DFT results

crystal, symmetry, system, measured, method, remark, highest zone-center phonon frequency [cm-1]
BaZn, "Pm-3m, No. 221", -, -, PET-OMAD-S (machine-learned potential), without LO-TO splitting, 103
CuSb3Ta2, "P-4m2, No. 115", -, -, DFT-PBEsol, without LO-TO splitting, 204
Ge4MoNi2Si4W, "C222, No. 21", -, -, PET-OMat-S (machine-learned potential), without LO-TO splitting, 342
HgZn2CdSSe3, Cm, -1.5% biaxial strain in the (001) plane, -, hybrid DFT (HSE06), without LO-TO splitting, 275
VRh3, Pm-3m, -1.2% uniaxial strain along [001], -, PET-MAD-S 1.6 (machine-learned potential), without LO-TO splitting, 241
wurtzite zinc selenide, -, uniaxially strained by +0.5% along [11-20], "unstrained ZnSe (zincblende, F-43m): highest zone-centre phonon = 207 cm⁻¹ (Raman scattering)", DFT-PBEsol, without LO-TO splitting, 214
MgCd2S3, P-3m1, -, -, r²SCAN+D3(BJ)-ATM, without LO-TO splitting, 328
BiS3Sb, "P21/m, No. 11", -, -, PET-OMAD-S (machine-learned potential), without LO-TO splitting, 312